Experimentally, TaC (Fm-3m) has a volume of 11.04 Å³/atom (diffraction). At the DFT (r2SCAN) level, TaC (tantalum(IV) carbide) in P6₃/mmc shows a volume of 13.1 Å3/atom. At the PBE+D3(BJ) level, ZrSe₂ (zirconium(IV) selenide) in P3̄m1 (remark: doubtful) shows a volume of 24.4 Å3/atom. According to DFT-PBEsol, CoRu₇ in P4/mmm (under uniaxial strain of +0.8% in the [001] direction) has a volume of 13.0 Å3/atom. According to EAM (force field), Co3PdNi2 in P3m1 has a volume of 11.8 Å3/atom.